{"compound": "S2Se4TiZr2", "space_group": "P3m1, no. 156", "system": "neutral interstitial F atom, 36-atom supercell, elemental reference states", "method": "r2SCAN+D3(BJ)-ATM", "formation enthalpy [eV]": -1.9}
{"compound": "sodium yttrium oxide (NaYO2)", "space_group": "C2/c, no. 15", "system": "neutral Na-on-Y antisite (site 2 of 2), 32-site supercell", "method": "DFT (LDA)", "total magnetic moment per cell [μB]": 2, "maximum local spin moment [μB]": 0.276}
{"compound": "AgW", "space_group": "Cmme, no. 67", "method": "r2SCAN+D3(BJ)-ATM", "electronic density of states near the Fermi level (within about 0.2 eV) [states/eV per atom]": 0.458, "mean magnitude of the group velocity on the Fermi surface [10⁵ m/s]": 5.929}
{"compound": "Mn6MoSi3W2", "space_group": "C2/m, no. 12", "method": "WC", "remark": "doubtful: it includes the strain energy of another functional's geometry", "energy relative to the composition-weighted average of WMn2Si and MoMn2Si in their P4/mmm forms [meV per atom]": 0.241}
{"compound": "Cd3Pb3S5Se", "space_group": "P1, no. 1", "system": "neutral S-on-Pb antisite (site 1 of 3), 24-site supercell", "method": "hybrid DFT (HSE06)", "calculated largest energy gap near the Fermi level [eV]": 1.489, "calculated gap between the highest occupied and lowest unoccupied levels [eV]": 1.489}
{"compound": "N4NbO4Ta3", "space_group": "C2, no. 5", "method": "DFT (r2SCAN)", "directional harmonic mean hole mass ⟨1/mh*⟩⁻¹ [m_e]": 0.561, "Hill shear modulus [GPa]": 71.60, "modulus of elasticity (Hill average) [GPa]": 193.4, "energy relative to the composition-weighted average of TaNO and NbNO in their I41md forms [meV per atom]": 0.154, "Poisson's ratio (Voigt–Reuss–Hill average)": 0.351, "polycrystalline longitudinal sound velocity [km/s]": 6.259}
{"compound": "zirconium monophosphide (ZrP)", "space_group": "R3m, no. 160", "system": "substitutional S impurity at the P site (site 2 of 2), substitution level 1/14", "method": "OFR2", "electronic density of states near the Fermi level (within about 0.4 eV) [states/eV per atom]": 0.333}
{"compound": "Bi2S2Te", "space_group": "R3m", "system": "sheet, 2 layers", "method": "HSE06+D3", "calculated smallest valence-to-conduction band gap at the same k-point [eV]": 0.921}
{"compound": "PdPtS8Sn2", "space_group": "P-1, no. 2", "method": "DFT (LDA)", "bulk modulus B [GPa]": 62}
{"compound": "O2Zr3", "system": "(10-11)-oriented film, ca. 12 Å thick, outermost zirconium exchanged for tin", "method": "DFT (PBEsol)", "workfunction [eV]": 3.7}
{"compound": "monoclinic tungsten trioxide", "space_group": "P21/c, no. 14", "system": "substitutional Ge impurity at the W site (site 2 of 2), substitution level 1/8", "method": "DFT (LDA)", "remark": "doubtful", "calculated largest energy gap near the Fermi level [eV]": 1.062, "experimental value": "WO3 (P21/c): band gap 2.7 eV (n-type)"}
{"compound": "NaP2S6Sb", "space_group": "P21, no. 4", "system": "substitutional As impurity at the P site (site 1 of 2), substitution level 1/8", "method": "r2SCAN+D3(BJ)-ATM", "remark": "doubtful: it includes the strain energy of another functional's geometry", "energy of substitution [eV]": 1.0}
{"compound": "C6MoSi5", "space_group": "P3m1, no. 156", "system": "substitutional Sb impurity at the Si site (site 4 of 5), substitution level 1/20", "method": "DFT (PBEsol)", "energy of substitution [eV]": 3.8}
{"compound": "Hf4Bi7Sb", "space_group": "I-42m", "method": "r2SCAN+SOC", "calculated band gap Eg [eV]": 0.0}
{"compound": "Al3In4Sb7", "space_group": "Imm2, no. 44", "system": "substitutional Hg impurity at the In site (site 2 of 2), substitution level 1/8", "method": "DFT (PBEsol)", "energy of substitution [eV]": 0.7}
{"compound": "Al3BN2P2(11-20) surface", "space_group": "P3m1, no. 156", "system": "8.2 Å thick", "method": "SCAN+rVV10", "ionisation energy [eV]": 5.1}
{"compound": "F6PbPd", "space_group": "R-3m, no. 166", "system": "neutral interstitial H atom, 32-atom supercell, elemental reference states", "method": "DFT (PBEsol)", "formation enthalpy [eV]": -0.3}
{"compound": "Hg2Mg3Te6Zn", "space_group": "P3m1, no. 156", "system": "substitutional Ca impurity at the Mg site (site 3 of 3), substitution level 1/9", "method": "DFT (r2SCAN)", "unit cell dimension a [angstrom]": 4.580, "cell parameter along the c axis [angstrom]": 22.46, "average distance from the impurity site to the 4 nearest atoms [angstrom]": 3.019, "volumetric strain based on volume per atom [%]": 1.602}
{"compound": "K5LiSbAs", "space_group": "R3m", "method": "WC", "mean atomic volume [Å^3/atom]": 35}
{"compound": "AgAuCa6(100) surface", "space_group": "I4/mmm, no. 139", "system": "5.2 Å thick", "method": "DFT (r2SCAN)", "mean distance to the closest neighbouring atom [angstrom]": 3.150, "film thickness t from the outermost nuclear positions [angstrom]": 2.735, "shortest interatomic distance [angstrom]": 2.910}
{"compound": "rock-salt zirconium carbide", "system": "substitutional B impurity at the C site, substitution level 1/16", "method": "DFT (r2SCAN)", "energy of substitution [eV]": 1.3}
{"compound": "IrNi3Zr2", "space_group": "R-3m, no. 166", "method": "hybrid DFT (HSE06)", "calculated band gap Eg [eV]": 0.0}
{"compound": "HfNi2Te3", "space_group": "C2/m", "system": "(001) surface, 14.2 Å film", "method": "DFT (r2SCAN)", "workfunction [eV]": 4.7}
{"compound": "Zr2InSn", "space_group": "P4/mmm", "method": "MS-B86bl", "electronic density of states near the Fermi level (within about 0.4 eV) [states/eV per atom]": 0.537}
{"compound": "Ru2CoNiAl4", "space_group": "P4/mmm", "system": "neutral Ru vacancy (site 2 of 2), 32-atom cell", "method": "DFT (LDA)", "remark": "doubtful: the average over energy may be far from the value at the Fermi level itself, and can even change the other way", "electronic density of states near the Fermi level (within about 0.4 eV) [states/eV per atom]": 0.339}
{"compound": "NaO", "space_group": "Cmce", "system": "(110) surface, 6.4 Å film", "method": "DFT (PBEsol)", "ionisation energy [eV]": 3.2}
{"compound": "C2GaMo2Ti", "space_group": "P63/mmc, no. 194", "system": "neutral Ga-on-C antisite, 48-atom supercell, elemental reference states", "method": "DFT (r2SCAN)", "formation enthalpy [eV]": 4.4}
{"compound": "Ag4Au7Pd", "space_group": "P-1, no. 2", "system": "neutral Pd-on-Ag antisite (next to 3 Ag, 8 Au and 1 Pd), 24-site supercell", "method": "DFT (r2SCAN)", "electronic density of states near the Fermi level (within about 0.4 eV) [states/eV per atom]": 0.282}
{"compound": "tetragonal diiron boride", "space_group": "I4/mcm, no. 140", "method": "DFT (PBEsol)", "electronic density of states near the Fermi level (within about 0.4 eV) [states/eV per atom]": 0.880, "spin polarization near the Fermi level [%]": -5.66, "maximum local spin moment [μB]": 1.675, "experimental value": "ordered moment 1.9 μB (tetragonal CuAl2-type, for Fe)"}
{"compound": "ScPdAg", "space_group": "Cmcm", "method": "vdW-DF-cx", "electronic density of states near the Fermi level (within about 0.2 eV) [states/eV per atom]": 0.484}
{"compound": "Hf4Rh3Ru", "space_group": "I4/mmm, no. 139", "method": "DFT (LDA)", "electronic density of states near the Fermi level (within about 0.4 eV) [states/eV per atom]": 0.783}
{"compound": "Zr4RhGe", "space_group": "I422", "system": "Sb substituting for Ge, 1 in 4", "method": "DFT (PBEsol)", "energy of substitution [eV]": 0.5}